Calculated properties

Compound  Space group  System  Functional  Remark  Result  expt.
Sr2AlSbO6  Fm-3m  -  DFT (r2SCAN)  doubtful  theoretical bandgap 3.0 eV  -
hexagonal TaMo3S8  P-6m2  -  DFT (r2SCAN)  doubtful: it includes the strain energy of another functional's geometry  ΔH_f -1.0 eV atom⁻¹  -
Al2O3  R3m  -0.75% biaxial strain in the (0001) plane  DFT (LDA)  -  mean atomic volume 9 Å³ per atom  unstrained Al2O3 (R-3c): volume 8.48 Å³/atom (diffraction)
Ni2GeSi  Pmc21  -1.5% biaxial strain in the (001) plane  PBE+rVV10L  -  theoretical bandgap 0.0 eV  -